PBE gives Sn3Ge7 in R3m (+2.25% biaxial strain in the (0001) plane, other dimensions held) an average nearest-neighbour interatomic distance of 2.604 Å, a distance from tin to the closest atom in its first coordination shell of 2.680 Å and a distance from tin to the furthest atom in its first coordination sphere of 2.810 Å.

PBEsol gives Ta3SbO10 in Pm (+0.8% uniaxial strain along [100]) a distance from oxygen to the furthest atom in its first coordination sphere of 2.037 Å.

WC gives PbSn in P4/mmm a density of states within about 0.2 eV of the Fermi energy of 0.585 states/eV per atom and an average Fermi velocity of 12.07 10⁵ m/s.

PET-MAD-S 1.6 (machine-learned potential) predicts that K₄PCl in P6̄m2 has a second-order elastic constant C44 of 8.71 GPa, an isotropic Poisson ratio (VRH) of 0.307, a longitudinal acoustic velocity (polycrystalline average) of 3.545 km s⁻¹, a polycrystalline transverse sound velocity of 1.871 km s⁻¹ and a Debye temperature from elastic wave velocities of 197.7 K.

PBEsol gives inverse perovskite Ba3PbO in Pm-3m an a-axis length of 5.437 Å, a density of 6.562 g cm⁻³, an average nearest-neighbour interatomic distance of 2.944 Å, a distance from lead to the closest atom in its first coordination shell of 3.845 Å and a distance from lead to the furthest atom in its first coordination sphere of 3.845 Å. Experimentally, Ba3PbO (Pm-3m) has a = 5.489 Å (single crystal, 295 K, single-crystal X-ray diffraction).

PBE+D3(BJ) gives ZrS₂ in P3̄m1 (-1.5% biaxial strain in the (0001) plane) (remark: without LO-TO splitting) a highest phonon wavenumber at q = 0 (without LO–TO splitting) of 336 cm-1. Experiment gives unstrained ZrS2 (1T trigonal (phase I), P-3m1) a highest zone-centre phonon of 332.7 cm⁻¹ (powder, Raman scattering).

PBE gives rock-salt NbC in Fm3̄m a density of states within about 0.2 eV of the Fermi energy of 0.372 states/eV per atom, an average Fermi velocity of 8.023 10⁵ m/s, a G_H of 202.1 GPa, a Young's modulus (Voigt–Reuss–Hill average) of 495.6 GPa, a second-order elastic constant C11 of 663.5 GPa and a second-order elastic constant C12 of 121.0 GPa. As measured, it has a shear modulus of 167 GPa (average shear modulus), a Young's modulus of 429 GPa (polycrystal, 300 K, nanoindentation), a C11 of 620 GPa (rock salt, single crystal) and a C12 of 200 GPa (rock salt, single crystal).

RPBE gives an atomically thin sheet of GaSb (remark: doubtful) a density of states within about 0.2 eV of the Fermi energy of 0.225 states/eV per atom.

r2SCAN gives Na2PdC2 in P-3m1 a conduction-band effective mass of 0.23 m₀.

r2SCAN+rVV10 predicts that Mo2Se3Te in Imm2 (-3% biaxial strain in the (010) plane) has a calculated band gap of 0.64 eV. Experimentally, Mo2Se3Te (alloy, P63/mmc) has an optical gap of 1.42 eV (1 layer, photoluminescence peak).

LDA predicts that Ge9Si in R3m (remark: without LO-TO splitting) has a highest phonon wavenumber at q = 0 (without LO–TO splitting) of 399 cm-1.

PBEsol gives TiV₂NbO₈ in Pm a net spin moment of 0.24 μB/atom.